{"compound": "Y4N3", "space_group": "I4/mmm", "method": "HSE", "density of states within about 0.2 eV of the Fermi level [states/eV per atom]": 0.246}
{"compound": "chalcopyrite copper indium sulfide", "space_group": "I-42d", "system": "+2% biaxial strain in the (001) plane", "experiment": "unstrained CuInS2 (I-42d): highest zone-centre phonon 328 cm⁻¹ (infrared spectroscopy)", "method": "SOGGA", "remark": "without LO-TO splitting", "highest zone-center phonon frequency [cm⁻¹]": 315}
{"compound": "Ba2LaAsO6", "space_group": "Fm-3m", "method": "r²SCAN", "volume [Å³ per atom]": 15}
{"compound": "PtSrSO6", "space_group": "P312", "method": "PBE0", "calculated band gap [eV]": 4.8}